Computed values

SnGa2Te4 (space group C2/m, monoclinic) was studied in TM (remark: doubtful: it includes the strain energy of another functional's geometry), where its formation energy equals -0.2 eV per atom.
cubic perovskite VCsF3 was studied in HSE06 hybrid DFT, where its formation energy equals -3.1 eV per atom.
Measurements on SnSe (Fm-3m) find a volume of 27.27 Å³/atom (diffraction). rock-salt SnSe (space group Fm-3m) was studied in DFT (PBEsol), where its volume equals 26 Å³ per atom.
Ir3Au (space group R-3m) was studied in HSE03, where its density of states within about 0.2 eV of the Fermi level equals 0.743 states/eV per atom and its mean Fermi velocity equals 6.280 10⁵ m/s.
Pb3Sn2SeTe4 (space group R-3m) was studied in HSE06 hybrid DFT, where its calculated smallest direct gap equals 0.674 eV.
YGe2NbO8 (space group I-4m2, tetragonal) was studied in mBJ, where its hole mass (harmonic mean over directions) equals 3.443 m_e.
Within DFT (PBEsol), epsilon-InAu3 (uniaxial [001] strain of -2%) (remark: without LO-TO splitting) is found to have a highest zone-center phonon frequency of 157 cm⁻¹.
InAg4 (space group I4/m, tetragonal) was studied in PET-OMAD-S (machine-learned potential), where its elastic constant C44 equals 37.97 GPa, its Poisson's ratio (Hill average) equals 0.369, its longitudinal speed of sound in a polycrystal equals 3.562 km/s, its transverse speed of sound in a polycrystal equals 1.623 km/s and its elastic Debye temperature equals 209.8 K.
Within DFT (PBEsol), ordered Mg0.5Cd0.25Zn0.25Se (space group Pmm2, orthorhombic) is found to have a volume of 26 Å³ per atom.
MoVW2 (space group F-43m) was studied in HSEsol, where its volume equals 15 Å³ per atom.
Within WC, CuCNTe (space group P63mc) is found to have a volume of 23 Å³ per atom.
Within mBEEF, Fe2YGeSi (space group I4mm, tetragonal) (under biaxial strain of +1.5% in the (001) plane, other dimensions fixed) (remark: doubtful: it relaxed to a cell whose proportions differ from the given one's by over 8%) is found to have a density of states within about 0.2 eV of the Fermi level of 0.305 states/eV per atom, a spin polarisation near the Fermi level of 4.39 %, a largest spin moment on one atom of 2.650 μB, an energy relative to the unstrained cell of 5.997 meV/atom and a mean in-plane stress, positive in tension of 4.039 GPa.
Within vdW-DF-cx, PtBa2O4 (space group Pbam, orthorhombic) is found to have a bulk modulus of 98 GPa.
In experiments on Zn3Nb (Pm-3m), the volume is 15.22 Å³/atom (diffraction). L12 Zn3Nb (space group Pm-3m, cubic) was studied in DFT-LDA, where its volume equals 14 Å³ per atom.
ZnPdRhCd (space group F-43m, cubic) was studied in optB88-vdW, where its volume equals 16 Å³ per atom.
RuCs2Br2Cl4 (space group I4/mmm, tetragonal) was studied in DFT (PBEsol), where its bulk modulus equals 12 GPa.